DFT results

- NaAlSi (P4/nmm, no. 129), (110) plane strained biaxially by -1%: DFT (PBE) (remark: without LO-TO splitting) highest zone-center phonon 397 cm⁻¹
- ruthenia (RuO$_2$) (Fm$\bar{3}$m, no. 225): GFN1-xTB (tight binding) volume 10.0 Å³ per atom; vs lab value: RuO2 (P42/mnm): volume = 10.46 Å³/atom (diffraction)